Er₂AsCl₂ in P3̄m1, No. 164
functional: r2SCAN+D4
modulus of elasticity in shear: 19 GPa
Young's modulus of elasticity: 48 GPa

(130) Ti₃SiO surface in Cmcm, No. 63
functional: r2SCAN+rVV10
work function φ: 3.96 eV

(010) perovskite cerium(III) vanadium(III) oxide surface in Pnma, No. 62
functional: DFT-r2SCAN
E_surf: 1.45 J m⁻²

CuAu-ordered InGaSb2 in P-4m2
functional: DFT-HSE06
calculated electronic band gap: 0.40 eV
measured: Ga0.5In0.5Sb (alloy, F-43m): band gap 0.43 eV

C₅H₃O₅N₃ in Pna2₁, No. 33
functional: r2SCAN+rVV10
total magnetic moment per atom: 0.00 μB/atom

Lu2Si2O7 in C2/m
functional: r2SCAN+rVV10
average volume per atom: 12.5 Å³ per atom
measured: volume 12.51 Å³/atom (293 K, diffraction)

ScIrCu in Imma, No. 74
functional: DFT-r2SCAN
formation enthalpy: -0.63 eV/atom

(101) SrRhBi₂ surface in P4/nmm, No. 129
functional: r2SCAN+rVV10
work function φ: 4.05 eV

LaHgGa in P6₃mc, No. 186
functional: DFT-r2SCAN
total magnetic moment per atom: 0.00 μB/atom

Pb₇MgZr₈O₂₄ in P1, No. 1
functional: B3LYP
high-frequency relative permittivity: 4.81
lowest zone-center optical phonon frequency: 26 cm-1
top of the phonon spectrum at Γ with the LO–TO correction applied: 787 cm-1

(010) BaLaCuTe₃ surface in Pnma, No. 62
functional: the study of adsorption in HSE06+D4 (starting from r2SCAN+rVV10's structures)
adsorption energy ΔE_S calculated with HSE06+D4: -0.61 eV

HoRuGa₃ in Pm3̄m, No. 221, species: O2
functional: r2SCAN+rVV10
energy liberated on incorporation of O₂: 11.41 eV per molecule
O₂ uptake by weight in the first reaction step: 1.7 %